CaSn4Se3S2 (Cm) by PET-OMat-S (machine-learned potential) -> lowest optical phonon at the zone centre (negative if imaginary) -82.02 cm⁻¹
CaMg7O8 (P3m1, trigonal) by DFT (PBEsol) -> lowest optical phonon at the zone centre (negative if imaginary) 122.9 cm⁻¹, mean electronic relative permittivity 3.142, long-wavelength refractive index (mean over directions) 1.773, birefringence (extraordinary less ordinary index) 0.025
IrAu3 (Pm-3m) by vdW-DF-cx -> lowest optical phonon at the zone centre (negative if imaginary) 103.6 cm⁻¹
PtNiSi (P42/mmc) by DFT (LDA) -> lowest optical phonon at the zone centre (negative if imaginary) 112.2 cm⁻¹
CsCuF5 (Immm, orthorhombic) by DFT (PBEsol) -> lowest optical phonon at the zone centre (negative if imaginary) 54.75 cm⁻¹
quaternary Heusler MnCoNiSn, under biaxial strain of +0.5% in the (001) plane by DFT (PBEsol) -> lowest optical phonon at the zone centre (negative if imaginary) 178.9 cm⁻¹
SrLaPd2Sb2 (P-3m1, trigonal) by HSE12s -> lowest optical phonon at the zone centre (negative if imaginary) 56.30 cm⁻¹
Rh7Ga (Fm-3m), +2.4% uniaxial strain along [001] by GFN1-xTB (tight binding) -> lowest optical phonon at the zone centre (negative if imaginary) 102.7 cm⁻¹
SrMgGaAl2 (Imm2, orthorhombic) by DFT (PBEsol) -> lowest optical phonon at the zone centre (negative if imaginary) 106.2 cm⁻¹, electron-phonon coupling constant λ 0.258, electrons' mean free path at 300 K 14.19 nm
ordered MgSn0.5Si0.5N2 (I-42m, tetragonal), pressurized to 8 GPa by DFT (r2SCAN) -> lowest optical phonon at the zone centre (negative if imaginary) 210.2 cm⁻¹, mean electronic relative permittivity 4.818, long-wavelength refractive index (mean over directions) 2.195, birefringence (extraordinary less ordinary index) -0.166
BaSnS3 (C2/m) by SevenNet-l3i5 (machine-learned potential) -> lowest optical phonon at the zone centre (negative if imaginary) 30.68 cm⁻¹
V2WC2 (R3m, rhombohedral) by hybrid DFT (HSE06) -> lowest optical phonon at the zone centre (negative if imaginary) 117.6 cm⁻¹
YScAg4 (C2/m, monoclinic), under biaxial strain of +1% in the (010) plane by DFT (r2SCAN) -> lowest optical phonon at the zone centre (negative if imaginary) 75.14 cm⁻¹
Au4AgIn (C2/m, monoclinic) by PET-OMat-S (machine-learned potential) -> lowest optical phonon at the zone centre (negative if imaginary) 47.94 cm⁻¹
AsPO2F6 (P-1, triclinic) by HSE06+D3(BJ) -> lowest optical phonon at the zone centre (negative if imaginary) 34.39 cm⁻¹
TiNbAl4 (F-43m) by PET-MAD-S 1.6 (machine-learned potential) -> lowest optical phonon at the zone centre (negative if imaginary) 132.2 cm⁻¹
TiAl3-type Pd3In (I4/mmm, tetragonal) by HSE12s -> lowest optical phonon at the zone centre (negative if imaginary) 133.1 cm⁻¹
3R-Lu2CCl2, pressurized to 3 GPa by r2SCAN+D3(BJ) -> lowest optical phonon at the zone centre (negative if imaginary) 97.03 cm⁻¹
Rb3OI (Pm-3m, cubic) by DFT (LDA) -> lowest optical phonon at the zone centre (negative if imaginary) 39.65 cm⁻¹
Y3C (Immm) by hybrid DFT (HSE06) -> lowest optical phonon at the zone centre (negative if imaginary) 121.9 cm⁻¹
Ba2Li (I4/mcm, tetragonal), lattice fixed to that of Ba2Zn by PET-MAD-S 1.6 (machine-learned potential) -> lowest optical phonon at the zone centre (negative if imaginary) 21.98 cm⁻¹
Mo2RuIr5Al4 (I4/mmm, tetragonal), ε_[100] = -1.6%, uniaxial by PET-MAD-S 1.6 (machine-learned potential) -> lowest optical phonon at the zone centre (negative if imaginary) -113.6 cm⁻¹
ZrNbN2 (P4/mmm, tetragonal), +2.25% [110]/[001] shear strain by hybrid DFT (HSE06) -> lowest optical phonon at the zone centre (negative if imaginary) 137.4 cm⁻¹
aluminium nitride, under biaxial strain of -2.4% in the (10-10) plane by DFT (r2SCAN) -> lowest optical phonon at the zone centre (negative if imaginary) 249.2 cm⁻¹, mean lattice thermal conductivity at 300 K 393.8 W/(m K), lattice thermal conductivity across the c axis at 300 K 402.9 W/(m K), lattice thermal conductivity along the c axis at 300 K 375.7 W/(m K), mean lattice thermal conductivity at 300 K with a single isotope of each element 394.3 W/(m K); vs experiment: unstrained AlN (P63mc): thermal conductivity 285 W/(m K) (295 K), thermal conductivity 180 W/(m K) (substrate ceramic); unstrained AlN (wurtzite, P63mc): thermal conductivity 2.85 W/(cm K) (300 K, highest measured value)
ordered Ta0.25Nb0.75VAl (Pmm2, orthorhombic), under biaxial strain of -0.5% in the (001) plane by PET-MAD-S 1.6 (machine-learned potential) -> lowest optical phonon at the zone centre (negative if imaginary) 94.24 cm⁻¹
Na2InAsIBr5 (P1) by DFT (PBEsol) -> lowest optical phonon at the zone centre (negative if imaginary) 34.15 cm⁻¹
Rb2TiCl4Br2 (I4/mmm, tetragonal), under biaxial strain of +0.8% in the (001) plane by DFT (r2SCAN) -> lowest optical phonon at the zone centre (negative if imaginary) 24.38 cm⁻¹
Rh5Mg (Cmmm, orthorhombic) by DFT (PBEsol) -> lowest optical phonon at the zone centre (negative if imaginary) 133.6 cm⁻¹
AcCuOTe (P4/nmm), +2% biaxial strain in the (001) plane by DFT (r2SCAN) -> lowest optical phonon at the zone centre (negative if imaginary) -28.08 cm⁻¹, mean electronic relative permittivity 7.423, long-wavelength refractive index (mean over directions) 2.724
InGaTe3 (Cmc21) by HSE06+D3(BJ) -> lowest optical phonon at the zone centre (negative if imaginary) 28.27 cm⁻¹
Sn3Si5GeC3 (Cm), +3% biaxial strain in the (001) plane by DFT (r2SCAN) -> lowest optical phonon at the zone centre (negative if imaginary) 102.2 cm⁻¹
ordered Cd0.5Hg0.5S0.5Te0.5 (Pmm2, orthorhombic), under biaxial strain of +0.8% in the (001) plane by Stillinger-Weber (force field) -> lowest optical phonon at the zone centre (negative if imaginary) 43.59 cm⁻¹